DFT results

TASK run on In2Ga2BAs5 in I-4m2, (100) surface, 4.0 Å film finished: ionization potential = 4.85 eV
hybrid DFT (HSE06) run on Hf5Fe4Pd(110) in P4/mmm, 8.7 Å film finished: calculated band gap = 0.00 eV
DFT (r2SCAN) run on La4AsTe3 in I4/mmm finished: density of states within about 0.4 eV of the Fermi energy = 0.573 states/eV per atom
DFT (LDA) run on Hg2As3Br(010) in C2/c, 9.3 Å film finished: electron work function = 5.49 eV
PBEsol+SOC run on Ti5Te4 in I4/m finished: density of states within about 0.4 eV of the Fermi energy = 0.824 states/eV per atom
hybrid DFT (HSE06) run on TaAlN2(11-20) in P3m1, 9.3 Å film (remark: doubtful: it includes the strain energy of another functional's geometry) finished: surface energy γ = 0.91 J m⁻²
DFT (r2SCAN) run on TiSi2-type RuAl2(001), 4.4 Å film finished: mean nearest-neighbour distance = 2.548 Å, film thickness t from the outermost nuclear positions = 2.276 Å, smallest interatomic separation = 2.548 Å
DFT (r2SCAN) run on CsCuBr3 in I4/mmm, (100) surface, 7.3 Å film finished: E_vac − E_CBM = 5.69 eV
hybrid DFT (HSE06) run on LaCuO3 in Pbcm finished: calculated band gap = 2.43 eV
HSE06+SOC run on NbSeBr3 in P2/c, neutral Br vacancy (site 3 of 3), 40-atom cell finished: calculated electronic gap between occupied and empty levels = 1.378 eV, net μ_spin per cell = 0.999 μ_B, highest spin magnetic moment among all atomic sites = 0.889 μ_B, largest magnitude of the atomic orbital moment μL = 0.033 μ_B
DFT (PBEsol) run on Mg2Ir5GaB2 in P4/mbm, Al substituting for Ga, 1 in 4 finished: energy of substitution = -0.71 eV
CHGNet 0.3.0 (machine-learned potential) run on Mn2Ga2Si in P-3m1, (0001) surface, 10.0 Å film finished: surface energy γ = 0.51 J m⁻²
r2SCAN+rVV10 run on CoTeBr in Cm, Cl substituting for Te, 1 in 12 finished: net μ_spin per cell = 7 μ_B, highest spin magnetic moment among all atomic sites = 2.283 μ_B
hybrid DFT (HSE06) run on TaCuGaAl in Pmmm, neutral Ta vacancy, 32-atom cell, from the pure elements (remark: doubtful: it includes the strain energy of another functional's geometry) finished: ΔEf = 1.05 eV
r2SCAN+rVV10 run on Sn2AsTe(11-20) in R3m, 4.1 Å film finished: calculated band gap = 0.00 eV
r2SCAN+D3(BJ)-ATM run on niobium gallium carbide(11-20) in R-3m, 9.4 Å film finished: electron work function = 3.58 eV
DFT (PBEsol) run on Mo4S5Se2Te, two-dimensional crystal (remark: doubtful) finished: ionization potential = 5.34 eV
HISS run on BaIrIn4 in Pmma finished: density of states within about 0.4 eV of the Fermi energy = 0.262 states/eV per atom
DFT (LDA) run on In4Al4PAs7 in R3m, neutral missing As atom (site 5 of 7), 48-atom cell (remark: doubtful) finished: net μ_spin per cell = 0.398 μ_B, highest spin magnetic moment among all atomic sites = 0.077 μ_B
DD-RSH-CAM run on strontium orthostannate in Cmce finished: calculated widest DOS gap near the Fermi level EF = 6.218 eV, calculated electronic gap between occupied and empty levels = 6.218 eV; vs measured: optical gap 4.6 eV (roughly, at an unstated temperature, by optical absorption)
DFT (r2SCAN) run on Cs2CdGeTe4 in I-42m finished: formation energy per atom = -0.76 eV atom⁻¹
HSE12 run on CoSn4(110) in I4_1/acd, 8.7 Å film finished: density of states within about 0.2 eV of the Fermi energy = 0.236 states/eV per atom
DFT (PBEsol) run on ScCoGe in P-62m finished: volume = 14.7 Å3/atom
hybrid DFT (HSE06) run on molybdenum triiodide in Pmmn, Br substituting for I (site 2 of 4), 1 in 24 (remark: doubtful: it includes the strain energy of another functional's geometry) finished: energy of substitution = -0.44 eV
DFT (r2SCAN) run on TlHfS2Cl(001) in P2_1/m, 8.4 Å film finished: surface energy γ = 0.11 J m⁻²
DFT (r2SCAN) run on PdZn7 in Fm-3m, In substituting for Zn (next to 12 Zn), 1 in 28 finished: a = 7.690 Å, average bond length at the dopant site (12 nearest neighbors) = 2.800 Å, atomic volume change ΔΩ/Ω0 = 2.090 %
hybrid DFT (HSE06) run on Pb5Sn2Se2Te5 in Cm, Ge substituting for Sn (next to 3 Se and 3 Te), 1 in 6 (remark: doubtful: it includes the strain energy of another functional's geometry) finished: energy of substitution = 0.65 eV
DFT (r2SCAN) run on tetragonal SrCuO2 finished: density of states within about 0.4 eV of the Fermi energy = 0.185 states/eV per atom, shear modulus (VRH average) = 73.30 GPa, Young's modulus E in the Hill approximation = 183.6 GPa, elastic modulus C11 = 268.5 GPa, elastic modulus C12 = 125.4 GPa, elastic modulus C13 = 48.23 GPa
HSEsol run on α-tin(II) sulfide, Cd substituting for Sn, 1 in 16 finished: calculated widest DOS gap near the Fermi level EF = 1.382 eV, calculated electronic gap between occupied and empty levels = 1.382 eV; vs measured: undoped SnS (alpha-SnS, orthorhombic Pnma): band gap 1.05 eV
HSEsol run on AuCoS2 in P6_3/mmc finished: calculated band gap = 1.13 eV
DFT (PBEsol) run on AuAgIn4 in P4/mmm, (101) surface, 3.8 Å film finished: surface energy γ = 0.60 J m⁻²
hybrid DFT (HSE06) run on Nb4V2Mo3(10-10) in P-3m1, 7.8 Å film finished: calculated band gap = 0.00 eV